compound, symmetry, method, mean atomic volume [Å^3/atom], experiment
β-barium hexafluorozirconate, -, r2SCAN+D3(BJ)-ATM, 14.9, "volume 15.02 Å³/atom (293 K, diffraction)"
CoNiSi, Pnma, r2SCAN, 10.5, -
Zn₃S₂Te, P3m1, PBEsol, 22.0, -
Li₂MgSnSe₂S₂, Pc, r2SCAN, 24.0, -